Relaxed structures from a DFT study of interstitial C in ZnSe (F-43m)

They can include metastable forms and reference structures, such as a clean host or a free molecule. Learned potentials proposed many of the starting structures, and made any amorphous part.

A periodic cell (CSe27Zn27, atomic moments summing to 1.3 μB), relaxed in r2SCAN with forces of up to 0.18 eV/Å left:
55
Lattice="-8.4998 0 8.4998 0 8.4998 8.4998 -8.4998 8.4998 0" pbc="T T T"
Zn -0.098 0.081 0.106
Zn -5.601 2.803 2.801
Zn -8.513 11.312 2.868
Se -4.218 4.226 4.224
Se -7.052 7.046 4.21
Se -9.957 9.814 4.204
Zn -5.631 5.66 5.635
Zn -8.48 8.486 5.628
Zn -11.297 11.304 5.606
Zn -8.531 2.876 5.686
Zn -6.042 0.415 6.045
Se -9.91 7.026 7
Se -7.023 9.867 7.029
Se -9.836 12.681 7.007
Se -7.061 4.249 7.069
Se -4.204 7.044 7.058
Se -12.712 9.979 7.145
Zn -11.309 8.431 8.449
Zn -8.441 11.277 8.446
Zn -11.24 14.117 8.402
Zn -5.679 2.876 8.538
Zn -8.487 5.662 8.493
Zn -5.625 8.483 8.485
Zn -2.862 11.315 8.515
Se -6.999 12.681 9.843
Se -9.897 4.22 9.904
Se -6.994 7.026 9.921
Se -12.729 7.051 9.884
Se -9.845 9.82 9.851
Se -15.567 9.925 9.938
Se -12.623 12.683 9.851
Se -9.869 15.499 9.876
Se -4.198 9.815 9.961
Zn -8.398 14.118 11.243
Zn -13.861 14.207 11.249
Zn -11.299 5.657 11.305
Zn -8.448 8.428 11.314
Zn -14.136 8.484 11.309
Zn -11.261 11.23 11.269
Zn -11.354 16.734 11.356
C -12.295 15.256 12.305
Se -9.84 12.682 12.631
Se -9.878 7.05 12.74
Se -12.705 9.885 12.715
Se -7.141 9.978 12.716
Se -15.517 12.726 12.663
Se -13.602 15.385 13.599
Zn -11.238 14.215 13.858
Zn -11.302 8.485 14.144
Zn -14.128 11.347 14.13
Zn -16.916 14.141 14.115
Se -12.658 12.728 15.519
Se -9.927 9.925 15.577
Se -15.744 15.603 15.754
Zn -14.108 14.141 16.921
